Computed values

Compound & Symmetry & System & Method & Remark & Result & observed \\
\hline
beta-W-type InNb$_3$ & - & - & PBEsol & - & mean atomic volume 18.2 A^3/atom & volume = 18.64 Å³/atom (diffraction) \\
AlGa$_2$Mn$_5$ & I4/mmm & - & rVV10 & not the ground state; without LO-TO splitting & maximum zone-center phonon frequency (no LO-TO splitting) 363 1/cm & - \\
ordered Hf$_{0.75}$Ti$_{0.25}$O$_2$ & Pm$\bar{3}$m & - & r2SCAN+D3(BJ) & - & bulk modulus K 279 GPa & - \\
Cs3RhF6 & C2/m & +2% uniaxial strain along [010], other dimensions held & r2SCAN & - & E(ε) − E(0) 0.691 meV/atom; σ$_{uniaxial}$ (tensile > 0) 0.925 GPa & - \\
O$_6$RuSrTe & P312 & -0.75% (0001) biaxial strain & HSE06 & - & mean atomic volume 14.0 A^3/atom & - \\
Gd2CrO6 & I-42m & - & PBEsol & - & highest spin moment of any atom 6.780 μB & - \\
ordered SrSn$_{0.75}$Si$_{0.25}$ & Pmm2 & - & optPBE-vdW & - & mean atomic volume 33.5 A^3/atom & - \\
Co$_3$PdPt$_2$ & Amm2 & AFM, alternating (110) planes & r2SCAN & - & electronic density of states near the Fermi level (within about 0.4 eV) 1.016 states/eV per atom; highest spin moment of any atom 2.153 μB & - \\
CGaHf$_2$ & R3m & - & r2SCAN & - & bulk modulus K 146 GPa & - \\
Ge$_2$TaV$_2$ & P4/mbm & - & LAK & - & mean atomic volume 15.3 A^3/atom & - \\
CaY2ZrO6 & R3 & +2.25% shear strain between [0001] and [11-20] & PBEsol & - & E(ε) − E(0) 1.359 meV/atom; shear stress 1.400 GPa & - \\
CrInO$_4$ & P$\bar{3}$m1 & constrained to the MoInO$_4$ lattice & SCAN & - & computed band gap 3.05 eV & - \\
SrNiPt3S5O3 & Cm & - & BLYP & - & net magnetic moment μ 0.15 μ_B/atom & - \\
Ag3TaSSe3 & R3m & -1% biaxial strain in the (11-20) plane & PBEsol & - & mean atomic volume 27.6 A^3/atom & - \\
Ag$_2$Li$_2$MoO$_4$ & C2/m & constrained to the Na$_2$Li$_2$MoO$_4$ lattice & PBEsol & doubtful & highest spin moment of any atom 0.384 μB & - \\
CoHf$_4$Ru$_3$ & Pmmm & under biaxial strain of +1% in the (001) plane, other dimensions fixed & LDA & - & electronic density of states near the Fermi level (within about 0.2 eV) 0.609 states/eV per atom; highest spin moment of any atom 0.001 μB & - \\
Hg$_3$S$_5$Se$_3$Zn$_5$ & P3m1 & -0.5% (0001) biaxial strain & HSE06 & - & computed band gap 0.68 eV & - \\
NPdSSc & P4/mmm & - & PBEsol & - & formation energy from the elements -0.84 eV/atom & - \\
Zr4N4AtI3 & P-1 & - & SOGGA & doubtful: it includes the strain energy of another functional's geometry & formation energy from the elements -1.55 eV/atom & - \\
Br$_6$Ni$_2$Zn & P$\bar{3}$1m & constrained to the CdNi$_2$Br$_6$ lattice & SCAN & - & net magnetic moment μ 0.44 μ_B/atom & - \\
PtZn8 & I4/mmm & on the lattice of PtPd8 & LDA & - & electronic density of states near the Fermi level (within about 0.2 eV) 0.318 states/eV per atom & - \\
C6H21GaN3P & Cc & - & optPBE-vdW & - & mean atomic volume 9.3 A^3/atom & - \\
S$_5$Sn$_6$ & C2/m & uniaxial strain ∥ [001]: +0.8% & r2SCAN & - & lattice parameter a 7.031 angstrom; b-axis lattice constant 12.82 angstrom; c-axis lattice parameter 6.639 angstrom; volumetric mass density 5.237 g/cm3; average nearest-neighbor distance 2.666 angstrom; shortest S–X distance (X in the first shell) 2.638 angstrom & - \\
CaB2O3F2 & P31m & on the lattice of SrB2O3F2 & r2SCAN & - & elastic stiffness coefficient c$_{11}$ 204.7 GPa; elastic stiffness coefficient c$_{12}$ 57.39 GPa; elastic stiffness coefficient c$_{13}$ -7.18 GPa; elastic stiffness coefficient c$_{33}$ 106.3 GPa; elastic stiffness coefficient c$_{44}$ -15.73 GPa & - \\
Cd$_2$Hg$_2$MgSe$_5$ & I$\bar{4}$m2 & - & WC & doubtful: the gap is so narrow that the bands may be inverted & CBM effective mass 0.03 mₑ & - \\
Ag2CdS2 & P21/c & - & SOGGA & doubtful: the gap is so narrow that the bands may be inverted & CBM effective mass 0.06 mₑ & - \\
Al$_4$GaSiY$_2$ & Amm2 & -0.75% (001) biaxial strain & PET-OMat-S (machine-learned potential) & - & E(ε) − E(0) 0.712 meV/atom; average in-plane stress (tensile positive) -0.812 GPa & - \\
trigonal Re2Se3Te & P3m1 & - & rev-vdW-DF2 & - & mean atomic volume 21.4 A^3/atom & - \\
MgIrLi2 & P4/mmm & - & PBEsol & doubtful & electronic density of states near the Fermi level (within about 0.2 eV) 0.448 states/eV per atom; ⟨v$_F$⟩ 5.613 10⁵ m/s & - \\
CrRuFeGa & F-43m & - & WC & - & formation energy from the elements -0.08 eV/atom & - \\
Hf$_3$O$_8$V & P$\bar{4}$m2 & - & SevenNet-0 (machine-learned potential) & - & mean atomic volume 10.9 A^3/atom & - \\
HfInPt$_9$Ti & I4/mmm & at p = 8 GPa & PBEsol & - & electronic density of states near the Fermi level (within about 0.4 eV) 0.384 states/eV per atom & - \\